Simulation summary

- Ni2HfGa (Fm-3m): revPBE+D3 average volume per atom 13.5 A^3/atom; vs experiment: volume 13.81 Å³/atom (diffraction)
- rhombohedral CsGeCl3 (R3m): LAK average volume per atom 32.7 A^3/atom
- B2 IrAl: BEEF-vdW average volume per atom 13.8 A^3/atom
- Dy3Ga5O12 (Ia-3d): r2SCAN0 average volume per atom 11.3 A^3/atom; vs experiment: volume 11.65 Å³/atom (300 K, diffraction)
- ScNi2 (Fd-3m): PBE average volume per atom 13.8 A^3/atom; vs experiment: volume 13.72 Å³/atom (diffraction)
- Pd2Ga (Pnma): BEEF-vdW average volume per atom 15.4 A^3/atom; vs experiment: volume 14.43 Å³/atom (295 K, diffraction)
- cubic CoSe2: optB86b-vdW average volume per atom 16.3 A^3/atom; vs experiment: volume 16.76 Å³/atom (diffraction)
- Bi2Hg3S2Cl8 (C2/m): LAK average volume per atom 28.3 A^3/atom; vs experiment: volume 26.40 Å³/atom (293 K, diffraction)
- rock-salt RbCl (Fm-3m): r2SCAN average volume per atom 36.2 A^3/atom; vs experiment: volume 35.60 Å³/atom (diffraction)
- Ca3Cr2Si3O12 (Ia-3d): PBE0 average volume per atom 10.8 A^3/atom; vs experiment: volume 10.79 Å³/atom (diffraction)
- zinc-blende CuCl (F-43m), on the r2SCAN structure: AFQMC (remark: in a supercell of 8 atoms, carried to the infinite crystal by the RPA) average volume per atom 19.7 A^3/atom; vs experiment: volume 19.90 Å³/atom (diffraction)
- CsCl-type YRh: LAK average volume per atom 21.0 A^3/atom; vs experiment: volume 19.77 Å³/atom (diffraction)
- C15 LaPt2 (Fd-3m): PET-OMat (a learned potential that was trained on PBE), at its own relaxed structure and not DFT's average volume per atom 20.2 A^3/atom; vs experiment: volume 19.63 Å³/atom (diffraction)
- pyrite-type NiS2 (Pa-3): MACE-MPA-0 (a learned potential that was trained on PBE), at its own relaxed structure and not DFT's average volume per atom 14.7 A^3/atom; vs experiment: volume 15.32 Å³/atom (295 K, diffraction)
- RbBi2 (Fd-3m): r2SCAN average volume per atom 36.9 A^3/atom
- Cu2NiSn (Fm-3m): vdW-DF3-opt2 average volume per atom 13.7 A^3/atom; vs experiment: volume 13.26 Å³/atom (diffraction)
- rutile FeF2 (P4_2/mnm): PET-OMATPES (a learned potential that was trained on r2SCAN), at its own relaxed structure and not DFT's average volume per atom 12.0 A^3/atom; vs experiment: volume 12.17 Å³/atom (diffraction)
- inverse Heusler Fe2CoGa: PBE average volume per atom 11.8 A^3/atom; vs experiment: Fe2CoGa (Fm-3m): volume 11.99 Å³/atom (diffraction)
- chalcopyrite AgInSe2: PBEsol average volume per atom 27.3 A^3/atom; vs experiment: volume 27.00 Å³/atom (diffraction)
- CsMnBr3 (P6_3/mmc): HSEsol average volume per atom 32.1 A^3/atom; vs experiment: volume 32.76 Å³/atom (diffraction)
- Ba3Sr2Ti5O15 (C2/m): revPBE average volume per atom 12.9 A^3/atom
- spinel ZnGa2O4: MS2 average volume per atom 10.3 A^3/atom
- D024 HfPd3: revPBE+D3 average volume per atom 15.4 A^3/atom; vs experiment: volume 15.57 Å³/atom (diffraction)
- orthorhombic Sb2Se3 (Pnma): BEEF-vdW average volume per atom 31.0 A^3/atom; vs experiment: volume 26.92 Å³/atom (diffraction)
- tetragonal LaC2 (I4/mmm): PBE+D3 average volume per atom 16.7 A^3/atom; vs experiment: volume 16.95 Å³/atom (diffraction)
- Ir2S3 (Pbcn): HSEsol average volume per atom 15.2 A^3/atom
- zinc-blende CdTe (F-43m): vdW-DF3-opt2 average volume per atom 35.0 A^3/atom; vs experiment: volume 34.01 Å³/atom (diffraction)
- B6P (R-3m): MS2 average volume per atom 8.6 A^3/atom
- AuI (P4_2/ncm): PET-OMat (a learned potential that was trained on PBE), at its own relaxed structure and not DFT's average volume per atom 39.3 A^3/atom; vs experiment: volume 32.48 Å³/atom (diffraction)
- PrNi (Cmcm): r2SCAN-L average volume per atom 22.8 A^3/atom; vs experiment: volume 22.06 Å³/atom (diffraction)
- Pb7O4(BO3)Br3 (C2/c): AM05 average volume per atom 22.1 A^3/atom; vs experiment: volume 21.17 Å³/atom (293 K, diffraction)
- W5B21 (P6_3/m): r2SCAN, at 300 K with vibrations average volume per atom 8.6 A^3/atom